Relaxed structures from a DFT study of InP (F-43m) with Sb on 1.56% of the P sites (3.1×10²⁰ cm⁻³); periodic array of neutral dopants, at the undoped r2SCAN+rVV10 lattice

They can include metastable forms, forms that only their symmetry keeps from distorting, and reference structures, such as a clean host or a free molecule. Many lattices were held, and may come from another functional.

A doped cell (64 In, 63 P and 1 Sb atoms), relaxed in r2SCAN on the undoped crystal's lattice:
128
Lattice="0 11.7714 11.7714 11.7714 0 11.7714 11.7714 11.7714 0" pbc="T T T"
In 0.003 0.003 0.003
In 2.94 2.94 0.003
In 5.886 5.886 0
In 8.829 8.829 0
P 1.471 1.471 1.475
P 4.414 4.414 1.471
P 7.357 7.357 1.471
P 10.3 10.3 1.471
In 5.884 2.946 2.945
In 2.946 5.884 2.945
In 8.829 5.886 2.943
In 5.886 8.829 2.943
In 11.768 8.831 2.945
In 8.831 11.768 2.945
P 4.414 1.471 4.415
P 1.471 4.414 4.415
P 7.358 4.414 4.415
P 4.414 7.358 4.415
P 10.3 7.356 4.415
P 7.356 10.3 4.415
P 13.243 10.3 4.415
P 10.3 13.243 4.415
In 2.943 2.943 5.886
In 8.826 2.94 5.889
In 5.884 5.884 5.883
In 11.774 5.888 5.889
In 2.94 8.826 5.889
In 8.831 8.831 5.883
In 5.888 11.774 5.889
In 11.772 11.772 5.886
P 7.357 7.357 7.346
P 7.353 1.471 7.357
P 4.414 4.414 7.357
P 10.264 4.45 7.355
P 1.471 7.353 7.357
P 13.243 7.361 7.357
P 4.45 10.264 7.355
P 10.3 10.3 7.357
P 16.185 10.3 7.357
P 7.361 13.243 7.357
P 13.243 13.243 7.357
P 10.3 16.185 7.357
In 8.826 0.003 8.826
In 5.885 2.945 8.83
In 2.945 5.885 8.83
In 8.809 5.905 8.832
In 14.711 5.888 8.826
In 0.003 8.826 8.826
In 5.905 8.809 8.832
In 11.77 8.829 8.83
In 17.655 8.831 8.832
In 8.829 11.77 8.83
In 14.714 11.772 8.828
In 5.888 14.711 8.826
In 11.772 14.714 8.828
In 8.831 17.655 8.832
In 11.662 3.052 8.938
In 3.052 11.662 8.938
P 10.264 1.469 10.336
P 7.355 4.416 10.302
P 13.245 4.45 10.336
P 4.416 7.355 10.302
P 10.298 7.359 10.302
P 16.185 7.356 10.3
P 1.469 10.264 10.336
P 7.359 10.298 10.302
P 13.243 10.3 10.3
P 19.129 10.3 10.3
P 4.45 13.245 10.336
P 10.3 13.243 10.3
P 16.185 13.243 10.3
P 7.356 16.185 10.3
P 13.243 16.185 10.3
P 10.3 19.129 10.3
In 5.886 5.886 11.771
In 11.768 5.905 11.791
In 8.829 8.829 11.771
In 14.717 8.831 11.769
In 5.905 11.768 11.791
In 11.77 11.77 11.771
In 17.655 11.768 11.769
In 8.831 14.717 11.769
In 14.716 14.716 11.771
In 20.58 14.718 11.791
In 11.768 17.655 11.769
In 14.718 20.58 11.791
P 10.298 4.416 13.245
P 7.357 7.357 13.243
P 13.254 7.357 13.243
P 4.416 10.298 13.245
P 10.298 10.298 13.241
P 16.185 10.3 13.244
P 13.243 13.243 13.239
P 19.129 13.232 13.243
P 7.357 13.254 13.243
P 10.3 16.185 13.244
P 16.188 16.188 13.241
P 13.232 19.129 13.243
In 11.77 2.945 14.715
In 8.829 5.886 14.714
In 5.886 8.829 14.714
In 11.768 8.809 14.695
In 2.945 11.77 14.715
In 8.809 11.768 14.695
In 14.711 11.774 14.712
In 11.774 14.711 14.712
In 17.677 14.718 14.695
In 14.718 17.677 14.695
P 13.245 10.264 16.15
P 10.264 13.245 16.15
P 16.222 13.24 16.15
P 13.24 16.222 16.15
P 10.298 7.355 16.184
P 7.355 10.298 16.184
P 19.13 16.188 16.184
P 16.188 19.13 16.184
In 11.662 11.662 17.548
In 14.823 14.823 17.548
In 11.77 5.885 17.655
In 5.885 11.77 17.655
In 20.6 14.716 17.655
In 17.677 17.677 17.654
In 14.716 20.6 17.655
In 20.58 20.58 17.654
P 10.264 10.264 19.131
Sb 13.243 13.243 19.129
P 16.222 16.222 19.131
P 19.129 19.129 19.139
